TiSiO4 (space group P21/c) by DFT (PBE) → calculated band gap E$_g$ 1.51 eV
Heusler MnFe$_2$Si, +2% uniaxial deformation along [111], cell otherwise fixed by DFT (PBEsol) → magnetic moment per atom 0.75 μB/atom [measured: unstrained MnFe2Si (L2_1, Fm-3m): saturation moment per atom 0.583 μB]
trigonal Cs$_2$TiF$_6$ (space group P$\bar{3}$m1) by DFT (PBE) → calculated band gap E$_g$ 5.12 eV
rhombohedral ordered In$_{0.75}$Ga$_{0.25}$AlO$_3$ (space group R3), at p = 5 GPa by DFT (PBEsol) → orientationally averaged effective hole mass (harmonic average) 2.635 m0
orthorhombic HfSi (space group Cmmm) by LAK (remark: doubtful: it includes the strain energy of another functional's geometry) → enthalpy of formation -0.30 eV atom⁻¹ [measured: HfSi (Pnma): formation enthalpy -142.26 kJ/mol]
YSc3AlN5 (space group I4mm) by B3LYP → calculated band gap E$_g$ 1.57 eV
monoclinic YTaO$_4$ (space group P2$_1$) by DFT (PBEsol) → minimum first-shell coordination distance d$_{min}$ of Ta 1.969 Å, longest Ta bond length in the first coordination shell 2.145 Å
trigonal InAl$_2$BSb$_4$ (space group P3m1) by PET-MAD-S 1.6 (machine-learned potential) → polycrystalline shear modulus in the Voigt-Reuss-Hill approximation 28.75 GPa, E$_{Hill}$ 73.23 GPa, elastic constant C$_{11}$ 88.04 GPa, elastic constant C$_{12}$ 33.63 GPa, elastic constant C$_{13}$ 29.58 GPa, elastic constant C$_{33}$ 128.9 GPa
RbGaO2 (space group Fd-3m), -1% biaxial strain in the (001) plane by DFT-LDA (remark: doubtful) → orientationally averaged effective hole mass (harmonic average) 1.931 m0
rhombohedral GaSbSTe$_2$ (space group R3m) by PET-OMat-S (machine-learned potential) → enthalpy of formation -0.02 eV atom⁻¹
cubic Nd$_{12}$Mn$_6$Ga (space group Im$\bar{3}$) by DFT (PBE) → cell length a 10.02 Å
orthorhombic Sr$_2$YInSe$_5$ (space group Cmc2$_1$), using the Ba$_2$YInSe$_5$ cell parameters by DFT (PBEsol) → conduction-band effective mass 0.19 m0
YNbO4 (space group Cmmm) by mBJ → calculated band gap E$_g$ 3.17 eV [measured: YNbO4 (C2/c): optical gap 4.3 eV (luminescence excitation spectrum)]
cubic Ni$_3$Pd (space group Fm$\bar{3}$m), at p = 4 GPa by DFT (PBE) (remark: without LO-TO splitting) → highest-frequency Γ mode without LO–TO splitting 237 cm-1
ZrS$_2$, atomically thin sheet by DFT (PBEsol) → ionization potential 6.37 eV
orthorhombic FeCoPtNi (space group Pmmm) by revPBE → average DOS within approximately ±0.2 eV of the Fermi level 0.661 states/eV per atom, average band velocity magnitude at E$_F$ 3.546 10⁵ m/s, near-E$_F$ spin polarization -42.96 %, maximum local spin moment 2.861 μ_B
hexagonal ScCuSi (space group P$\bar{6}$2m) by WC → calculated band gap E$_g$ 0.00 eV
rhombohedral Cr$_2$O$_3$ (space group R$\bar{3}$c), (0001) in-plane biaxial strain of +0.5% by DFT (PBEsol) → calculated min. direct gap 1.497 eV [measured: Cr2O3 (corundum, R-3c): smallest direct gap 3.2 eV (film, 300 K, UV-Vis-IR absorption)]
monoclinic AuInI$_4$ (space group C2/m), at p = 4 GPa by MACE-MPA-0+D3(BJ) (machine-learned potential) → average volume per atom 29.6 Å3/atom
rhombohedral ordered Mg$_{0.5}$Zn$_{0.5}$O (space group R$\bar{3}$m), ε_[1$\bar{1}$00] = -2.4%, uniaxial by HSE06@PBE → calculated band gap E$_g$ 4.45 eV [measured: Mg0.5Zn0.5O (alloy): band gap 4.5 eV (film, metastable solid solution)]
TiCoNiAl (space group P4mm) by DFT (PBEsol) → average DOS within approximately ±0.2 eV of the Fermi level 0.898 states/eV per atom, average band velocity magnitude at E$_F$ 2.553 10⁵ m/s, near-E$_F$ spin polarization 0.76 %, maximum local spin moment 0.490 μ_B
cubic Li3Bi (space group Fm-3m), -2.25% uniaxial strain along [111], other dimensions held by DFT (PBEsol) → conduction-band effective mass 0.35 m0
orthorhombic RbCaBr$_2$I (space group Pmma) by AM05 → average volume per atom 38.8 Å3/atom
ScAg2Mg (space group Fm-3m), -3.6% biaxial strain in the (110) plane by DFT (PBEsol) → mass per unit volume 6.743 g/cm^3, mean nearest-neighbour distance 2.768 Å, minimum first-shell coordination distance d$_{min}$ of Sc 2.794 Å, longest Sc bond length in the first coordination shell 2.882 Å, strain component in the direction normal to (110) 2.682 %
tetragonal ZrPbS (space group P4/nmm), (001) in-plane biaxial strain of -3% by DFT (PBEsol) → average volume per atom 20.4 Å3/atom
orthorhombic Ni$_3$Zn$_3$Sn$_2$ (space group Pmm2), ε_[001] = -1%, uniaxial by DFT (PBE) → calculated band gap E$_g$ 0.00 eV
monoclinic Ni$_3$Al$_4$ (space group C2/m), ε_[010] = -1%, uniaxial by MEAM (force field) (remark: doubtful: it relaxed to a cell whose proportions differ from the given one's by over 8%) → strain energy E$_s$ 0.511 meV/atom, tension-positive uniaxial stress -1.153 GPa
TlLuO2 (space group R-3m) by r2SCAN meta-GGA (remark: without LO-TO splitting) → highest-frequency Γ mode without LO–TO splitting 489 cm-1
monoclinic LiMnOF$_3$ (space group P2$_1$) by PBE+U → enthalpy of formation -2.56 eV atom⁻¹
cubic Mo$_7$Ru (space group Im$\bar{3}$m) by DFT (PBEsol) → calculated band gap E$_g$ 0.00 eV
triclinic YFeGeO$_5$ (space group P1) by PBE+U → magnetic moment per atom 0.21 μB/atom
tetragonal ordered Ti$_3$In$_{0.5}$Al$_{0.5}$C (space group P4/mmm) by PW91 (remark: doubtful: it includes the strain energy of another functional's geometry) → enthalpy of formation -0.61 eV atom⁻¹